First-principles data

crystal  symmetry  experiment  theory  volume [Å³/atom]
SnZnCa  P63mc, #186  volume = 23.86 Å³/atom (diffraction)  DFT-r2SCAN  24
copper magnesium tin selenide  I-4, #82  -  r2SCANh  24
ZrMo2O8  P-31c  ZrMo2O8 (C2/c): volume = 13.00 Å³/atom (diffraction)  r2SCAN+rVV10  15
CdZn3O4  P3m1  -  DFT-r2SCAN  13
GaFeV4  C2/m, #12  -  DFT-r2SCAN  13
SrCa2P2O8  R-3, #148  -  DFT-HSE06  12
CaY3  P-6m2  -  r2SCAN+rVV10  35
BiIn2Ca  P4mm, #99  -  r2SCAN+rVV10  28
ZnLi2GeSe4  I-4, #82  ZnLi2GeSe4 (Pc): volume = 23.15 Å³/atom (296 K, diffraction)  DFT-r2SCAN  23
InCu4Ca  F-43m, #216  -  DFT-PBEsol  15
cadmium polonide  F-43m, #216  volume = 37.01 Å³/atom (diffraction)  DFT-HSE06  39
BiMgCa  P4/nmm, #129  -  r2SCAN+rVV10  28
LaNi5In  P63/mmc  -  DFT-r2SCAN  15
MnTlCsCl4  P4/nmm, #129  -  r2SCAN+U+rVV10  29
SnBi2Te4  R-3m, #166  -  optB86b-vdW  34
rhombohedral AlBiO3  -  -  DFT-r2SCAN  11
Y5S6  C2/m  -  r2SCAN+rVV10  23
Mg5Cd6  Cmmm  -  DFT-r2SCAN  22
Al2InN3  Cmc21, #36  -  HSE06+D3  12
Bi4Se5S  C2/m  -  r2SCAN+rVV10  30
Al3Pd4Sc  R-3m, #166  -  DFT-r2SCAN  15
PtSiSb  Pbca, #61  volume = 18.99 Å³/atom (diffraction)  DFT-r2SCAN  20
Sc12MgCo5  Immm  -  DFT-r2SCAN  20
MgBa2Na6  C2/m, #12  -  DFT-r2SCAN  42